PbCdSnSe3 [P3m1]; DFT-PBEsol; second-order elastic constant C44: 29.67 GPa; Poisson's ratio ν_H in the Hill approximation: 0.324; aggregate compressional wave velocity V_P: 3.544 km/s; shear sound speed (polycrystalline): 1.809 km/s; θ_D from the mean sound velocity: 204.7 K
CoIrNiSi6 [P3m1]; MACE-MPA-0 (machine-learned potential); second-order elastic constant C44: 47.03 GPa; Poisson's ratio ν_H in the Hill approximation: 0.383; aggregate compressional wave velocity V_P: 6.089 km/s; shear sound speed (polycrystalline): 2.654 km/s; θ_D from the mean sound velocity: 370.3 K
Co7Au [Fm-3m], with the lattice vectors of Co7Cu; BEEF-vdW; second-order elastic constant C44: 167.1 GPa; largest on-site spin moment: 1.654 μB; Poisson's ratio ν_H in the Hill approximation: 0.319
Ag9Au [P4/m]; SevenNet-0 (machine-learned potential); second-order elastic constant C44: 19.58 GPa; Poisson's ratio ν_H in the Hill approximation: 0.424; aggregate compressional wave velocity V_P: 3.270 km/s; shear sound speed (polycrystalline): 1.186 km/s; θ_D from the mean sound velocity: 152.7 K
Ti4CoAu3 [P4/mmm]; MACE-MPA-0 (machine-learned potential); second-order elastic constant C44: 49.94 GPa; Poisson's ratio ν_H in the Hill approximation: 0.387; aggregate compressional wave velocity V_P: 4.033 km/s; shear sound speed (polycrystalline): 1.732 km/s; θ_D from the mean sound velocity: 230.8 K
Ga4P2AsSb [P3m1]; GFN1-xTB (tight binding); second-order elastic constant C44: 23.06 GPa; Poisson's ratio ν_H in the Hill approximation: 0.307; empirically predicted hardness H_V: 4.178 GPa; aggregate compressional wave velocity V_P: 4.652 km/s; shear sound speed (polycrystalline): 2.457 km/s; θ_D from the mean sound velocity: 282.2 K
Na2ZnSiTe4 [I-4]; PET-OMat-S (machine-learned potential); second-order elastic constant C44: 13.83 GPa; Poisson's ratio ν_H in the Hill approximation: 0.336; aggregate compressional wave velocity V_P: 2.879 km/s; shear sound speed (polycrystalline): 1.432 km/s; θ_D from the mean sound velocity: 147.6 K
CaZrWO6 [P312]; DFT-PBEsol; second-order elastic constant C44: 42.54 GPa; Poisson's ratio ν_H in the Hill approximation: 0.297; aggregate compressional wave velocity V_P: 5.535 km/s; shear sound speed (polycrystalline): 2.974 km/s; θ_D from the mean sound velocity: 416.5 K
LaBi2O4I [P4/mmm]; MACE-MPA-0 (machine-learned potential); second-order elastic constant C44: 12.65 GPa; Poisson's ratio ν_H in the Hill approximation: 0.325; aggregate compressional wave velocity V_P: 3.604 km/s; shear sound speed (polycrystalline): 1.835 km/s; θ_D from the mean sound velocity: 225.8 K
MnNi2Bi [P4/mmm]; PET-OMat-S (machine-learned potential); second-order elastic constant C44: 47.89 GPa; maximum zone-centre phonon frequency ω_max of the modelled cell: 196.7 1/cm; Poisson's ratio ν_H in the Hill approximation: 0.330; aggregate compressional wave velocity V_P: 3.187 km/s; shear sound speed (polycrystalline): 1.605 km/s; θ_D from the mean sound velocity: 216.9 K
CoNi3 [I4/mmm]; PET-OMat-S (machine-learned potential); second-order elastic constant C44: 134.9 GPa; Poisson's ratio ν_H in the Hill approximation: 0.284; aggregate compressional wave velocity V_P: 5.955 km/s; shear sound speed (polycrystalline): 3.271 km/s; θ_D from the mean sound velocity: 491.5 K
Sc2O3 (scandium(III) oxide) [P63/mmc]; MACE-MPA-0+D3(BJ) (machine-learned potential); second-order elastic constant C44: 84.48 GPa; Poisson's ratio ν_H in the Hill approximation: 0.315; aggregate compressional wave velocity V_P: 8.382 km/s; shear sound speed (polycrystalline): 4.356 km/s; θ_D from the mean sound velocity: 628.7 K [experiment: Sc2O3 (Ia-3): Poisson's ratio 0.288 (polycrystal, 99.8% dense, ultrasonic pulse-echo), longitudinal speed of sound 8.8 km/s (at room temperature, by ultrasonic pulse-echo, on a polycrystal), transverse speed of sound 4.801 km/s (polycrystal, 99.8% dense, ultrasonic pulse-echo)]
NbSe (niobium monoselenide) [P63/mmc], with the lattice vectors of NbS; PET-OMAD-S (machine-learned potential); second-order elastic constant C44: 284.7 GPa; Poisson's ratio ν_H in the Hill approximation: 0.318; aggregate compressional wave velocity V_P: 6.742 km/s; shear sound speed (polycrystalline): 3.480 km/s; θ_D from the mean sound velocity: 468.9 K
InB3N4 [R3m]; PET-OMAD-S (machine-learned potential); second-order elastic constant C44: 131.3 GPa; Poisson's ratio ν_H in the Hill approximation: 0.259; aggregate compressional wave velocity V_P: 9.154 km/s; shear sound speed (polycrystalline): 5.220 km/s; θ_D from the mean sound velocity: 868.6 K
CuPdAu2In [P3m1]; PET-OMat-S (machine-learned potential); second-order elastic constant C44: 24.15 GPa; maximum zone-centre phonon frequency ω_max of the modelled cell: 198.9 1/cm; Poisson's ratio ν_H in the Hill approximation: 0.401; aggregate compressional wave velocity V_P: 3.386 km/s; shear sound speed (polycrystalline): 1.377 km/s; θ_D from the mean sound velocity: 175.2 K
LiOsCl6 [R-3]; SevenNet-0 (machine-learned potential); second-order elastic constant C44: 7.55 GPa; Poisson's ratio ν_H in the Hill approximation: 0.308; aggregate compressional wave velocity V_P: 2.784 km/s; shear sound speed (polycrystalline): 1.466 km/s; θ_D from the mean sound velocity: 170.6 K
Ag2TaNbO6 [R3]; MACE-MPA-0 (machine-learned potential); second-order elastic constant C44: 29.66 GPa; Poisson's ratio ν_H in the Hill approximation: 0.357; aggregate compressional wave velocity V_P: 4.786 km/s; shear sound speed (polycrystalline): 2.259 km/s; θ_D from the mean sound velocity: 324.6 K
Ca4HgSn2 [R-3m]; PET-OMat-S (machine-learned potential); second-order elastic constant C44: 23.03 GPa; Poisson's ratio ν_H in the Hill approximation: 0.215; aggregate compressional wave velocity V_P: 3.744 km/s; shear sound speed (polycrystalline): 2.255 km/s; θ_D from the mean sound velocity: 234.3 K
Co3Pt5 [P4/mmm]; MACE-MPA-0 (machine-learned potential); second-order elastic constant C44: 118.5 GPa; Poisson's ratio ν_H in the Hill approximation: 0.320; aggregate compressional wave velocity V_P: 4.755 km/s; shear sound speed (polycrystalline): 2.449 km/s; θ_D from the mean sound velocity: 337.9 K
BeCd2HgS4 [I-42m]; PET-OMat-S (machine-learned potential); second-order elastic constant C44: 32.99 GPa; Poisson's ratio ν_H in the Hill approximation: 0.320; aggregate compressional wave velocity V_P: 4.265 km/s; shear sound speed (polycrystalline): 2.197 km/s; θ_D from the mean sound velocity: 258.6 K
Mn2Fe3Pt2Ni3 [P4/mmm]; PET-OMat-S (machine-learned potential) (remark: not the ground state); second-order elastic constant C44: 98.73 GPa; Poisson's ratio ν_H in the Hill approximation: 0.322; aggregate compressional wave velocity V_P: 4.917 km/s; shear sound speed (polycrystalline): 2.519 km/s; θ_D from the mean sound velocity: 359.3 K
NbPtGa [P-62m]; PET-OMAD-S (machine-learned potential); second-order elastic constant C44: 91.25 GPa; Poisson's ratio ν_H in the Hill approximation: 0.366; aggregate compressional wave velocity V_P: 4.565 km/s; shear sound speed (polycrystalline): 2.098 km/s; θ_D from the mean sound velocity: 281.5 K
HfCo7 [P-6m2]; DFT-r2SCAN; second-order elastic constant C44: 47.56 GPa; largest on-site spin moment: 1.926 μB
Na2Li2SrP2 [R-3m]; MACE-MPA-0 (machine-learned potential); second-order elastic constant C44: 27.03 GPa; Poisson's ratio ν_H in the Hill approximation: 0.212; aggregate compressional wave velocity V_P: 5.884 km/s; shear sound speed (polycrystalline): 3.558 km/s; θ_D from the mean sound velocity: 423.9 K